First-principles data

* CdCl2-type cadmium dibromide: r2SCAN+D4 minimum VB1–VB2 splitting over states near the VBM 0.00 eV, mh* along the lightest direction 1.01 mₑ, mh* along the heaviest direction 1.99 mₑ, vertical energy spacing from the valence band edge to the next band below 0.75 eV, avg. intralayer electron eff. mass 0.30 mₑ
* Hg2AsI [No. 51]: r2SCAN+D4 minimum VB1–VB2 splitting over states near the VBM 0.00 eV, mh* along the lightest direction 0.23 mₑ, mh* along the heaviest direction 15.97 mₑ, vertical energy spacing from the valence band edge to the next band below 0.04 eV, mean effective mass m* of the heavier charge carrier 0.59 mₑ, electron vs. hole anisotropy contrast 3.0
* Li4(OH)2Se [C2/m]: r2SCAN+D4 minimum VB1–VB2 splitting over states near the VBM 0.62 eV, mh* along the lightest direction 0.35 mₑ, vertical energy spacing from the valence band edge to the next band below 0.86 eV, ratio of largest to smallest in-plane hole effective mass 76.8, minimum in-plane hole mass mh* 0.35 mₑ
* LuHS [No. 187]: r2SCAN+D4 minimum VB1–VB2 splitting over states near the VBM 1.56 eV, mh* along the lightest direction 0.17 mₑ, mh* along the heaviest direction 0.98 mₑ, vertical energy spacing from the valence band edge to the next band below 1.64 eV
* ScSI [No. 59]: r2SCAN+D4 minimum VB1–VB2 splitting over states near the VBM 0.28 eV, mh* along the lightest direction 0.23 mₑ, mh* along the heaviest direction 1.48 mₑ, vertical energy spacing from the valence band edge to the next band below 0.35 eV, mean in-plane effective mass of holes mh* 0.38 mₑ
* As2Kr [No. 194]: r2SCAN+D4 minimum VB1–VB2 splitting over states near the VBM 0.01 eV, mh* along the lightest direction 0.75 mₑ, mh* along the heaviest direction 4.44 mₑ, vertical energy spacing from the valence band edge to the next band below 0.35 eV, avg. intralayer electron eff. mass 0.24 mₑ
* Si2OI2 [C2/m]: r2SCAN+D4 minimum VB1–VB2 splitting over states near the VBM 1.34 eV, mh* along the lightest direction 0.16 mₑ, mh* along the heaviest direction 1.27 mₑ, vertical energy spacing from the valence band edge to the next band below 1.62 eV, mean in-plane effective mass of holes mh* 0.28 mₑ
* RbVBr3 [No. 194]: r2SCAN+U+rVV10 minimum VB1–VB2 splitting over states near the VBM 0.00 eV, mh* along the lightest direction 4.88 mₑ, mh* along the heaviest direction 7.86 mₑ, vertical energy spacing from the valence band edge to the next band below 0.13 eV
* CuHS [No. 164]: r2SCAN+D4 minimum VB1–VB2 splitting over states near the VBM 0.00 eV, mh* along the lightest direction 0.51 mₑ, mh* along the heaviest direction 3.97 mₑ, vertical energy spacing from the valence band edge to the next band below 0.00 eV, avg. intralayer electron eff. mass 0.20 mₑ
* YBi2O4I [No. 123]: r2SCAN+D4 minimum VB1–VB2 splitting over states near the VBM 0.10 eV, mh* along the lightest direction 0.55 mₑ, mh* along the heaviest direction 24.31 mₑ, vertical energy spacing from the valence band edge to the next band below 0.55 eV
* CuHgSeBr [No. 51]: r2SCAN+D4 minimum VB1–VB2 splitting over states near the VBM 0.00 eV, mh* along the lightest direction 0.93 mₑ, mh* along the heaviest direction 28.44 mₑ, vertical energy spacing from the valence band edge to the next band below 0.15 eV, avg. intralayer electron eff. mass 0.34 mₑ
* alpha-mercury(I) molybdate: r2SCAN+D4 minimum VB1–VB2 splitting over states near the VBM 0.63 eV, mh* along the lightest direction 0.43 mₑ, mh* along the heaviest direction 1.12 mₑ, vertical energy spacing from the valence band edge to the next band below 0.84 eV, mean in-plane effective mass of holes mh* 0.57 mₑ
* 2H-tungsten(IV) selenide: r2SCAN+D4 minimum VB1–VB2 splitting over states near the VBM 0.42 eV, mh* along the lightest direction 0.80 mₑ, mh* along the heaviest direction 0.94 mₑ, vertical energy spacing from the valence band edge to the next band below 1.01 eV, avg. intralayer electron eff. mass 0.55 mₑ; vs measured: WSe2 (monolayer, P63/mmc): hole mass 0.45 m_e (monolayer, temperature dependence of Shubnikov-de Haas oscillation amplitude)
* Cu3AuI4 [No. 215]: r2SCAN+D4 minimum VB1–VB2 splitting over states near the VBM 0.00 eV, mh* along the lightest direction 0.82 mₑ, mh* along the heaviest direction 0.82 mₑ, vertical energy spacing from the valence band edge to the next band below 0.00 eV, largest effective mass of either carrier type along any direction 0.82 mₑ, max(m*_DOS,e, m*_DOS,h) 2.25 mₑ
* cuprous iodide-V: r2SCAN+D4 minimum VB1–VB2 splitting over states near the VBM 0.00 eV, mh* along the lightest direction 0.67 mₑ, mh* along the heaviest direction 1.35 mₑ, vertical energy spacing from the valence band edge to the next band below 0.00 eV, avg. intralayer electron eff. mass 0.24 mₑ; vs measured: CuI (F-43m): hole mass 1.4 m_e (from emission band temperature shift, exciton-electron collision emission)
* BiHgO2Br [No. 11]: r2SCAN+D4 minimum VB1–VB2 splitting over states near the VBM 0.37 eV, mh* along the lightest direction 1.37 mₑ, mh* along the heaviest direction 5.80 mₑ, vertical energy spacing from the valence band edge to the next band below 0.52 eV, mean in-plane effective mass of holes mh* 2.13 mₑ
* bismuth oxysulphide [No. 58]: r2SCAN+D4 minimum VB1–VB2 splitting over states near the VBM 0.00 eV, mh* along the lightest direction 0.48 mₑ, mh* along the heaviest direction 26.27 mₑ, vertical energy spacing from the valence band edge to the next band below 0.04 eV
* Cu2Ga3Se4Br3 [Pm]: r2SCAN+D4 minimum VB1–VB2 splitting over states near the VBM 0.25 eV, mh* along the lightest direction 0.30 mₑ, vertical energy spacing from the valence band edge to the next band below 0.32 eV, ratio of largest to smallest in-plane hole effective mass 5.8, minimum in-plane hole mass mh* 0.30 mₑ
* hexagonal GST147: r2SCAN+D4 minimum VB1–VB2 splitting over states near the VBM 0.17 eV, mh* along the lightest direction 0.10 mₑ, mh* along the heaviest direction 0.72 mₑ, vertical energy spacing from the valence band edge to the next band below 0.38 eV, complexity factor Nv*K* for electrons 8.2; vs measured: hole mass 0.46 m_e (conductivity mass, strongly degenerate p-type)
* copper monobromide-IV: r2SCAN+D4 minimum VB1–VB2 splitting over states near the VBM 0.00 eV, mh* along the lightest direction 1.40 mₑ, mh* along the heaviest direction 2.30 mₑ, vertical energy spacing from the valence band edge to the next band below 0.00 eV, avg. intralayer electron eff. mass 0.27 mₑ; vs measured: CuBr (F-43m): hole mass 1.4 m_e (weighted average)
* In3Cr5O12 [No. 199]: r2SCAN+U minimum VB1–VB2 splitting over states near the VBM 0.00 eV, mh* along the lightest direction 24.35 mₑ, mh* along the heaviest direction 24.35 mₑ, vertical energy spacing from the valence band edge to the next band below 0.04 eV, energy of the lowest opposite-spin conduction state above the conduction band minimum 0.16 eV, depth of the highest opposite-spin valence state below the valence band maximum 1.16 eV
* Lu2Cu2Se3S [No. 11]: r2SCAN+D4 minimum VB1–VB2 splitting over states near the VBM 0.03 eV, mh* along the lightest direction 0.39 mₑ, mh* along the heaviest direction 1.23 mₑ, vertical energy spacing from the valence band edge to the next band below 0.09 eV, limited density-of-states mass mde for electrons 1.25 mₑ
* BiGeSBr3 [P3m1]: r2SCAN+D4 minimum VB1–VB2 splitting over states near the VBM 0.08 eV, mh* along the lightest direction 2.22 mₑ, mh* along the heaviest direction 2.32 mₑ, vertical energy spacing from the valence band edge to the next band below 0.66 eV, mean in-plane effective mass of holes mh* 2.32 mₑ
* MgAlCrO4 [Imma]: r2SCAN+U minimum VB1–VB2 splitting over states near the VBM 0.00 eV, mh* along the lightest direction 1.82 mₑ, vertical energy spacing from the valence band edge to the next band below 0.00 eV, energy of the lowest opposite-spin conduction state above the conduction band minimum 0.00 eV, depth of the highest opposite-spin valence state below the valence band maximum 0.00 eV